Calculated properties

crystal	symmetry	case	functional	remark	volume [Å³ per atom]	lab value
AgCoZr4	#123	-	GGA-PBEsol	-	19	-
delta′-niobium mononitride	#194	at 5 GPa	GGA-PBEsol	-	10	NbN (P63/mmc) at ambient pressure: volume = 10.55 Å³/atom (diffraction)
Ti2N2S	#139	-	r²SCAN	-	17	-
InAg2Ce	#225	-	GGA-PBEsol	-	21	volume = 22.45 Å³/atom (diffraction)
Cu4SO3	#121	-	r²SCAN	-	12	-
GaBP2	#115	-	GGA-PBEsol	-	15	-
zinc orthosilicate (Zn2SiO4)	#121	+0.5% uniaxial strain along [001]	MACE-MPA-0 (machine-learned potential)	-	13	unstrained Zn2SiO4 (R-3): volume = 12.42 Å³/atom (diffraction)
ZnCuAgGeTe4	#82	-1.5% biaxial strain in the (001) plane	HSE	-	29	-
Pt2ZnSi2	#12	-	r²SCAN-L	-	16	-
MoInO4F	#12	at 3 GPa	vdW-DF3-opt2	-	15	-
chlorine monofluoride (ClF)	#14	-	DFT-LDA	doubtful: it relaxed to a cell whose proportions differ from the given one's by over 8%	16	-
LiScS2	#166	-	r²SCAN	-	23	-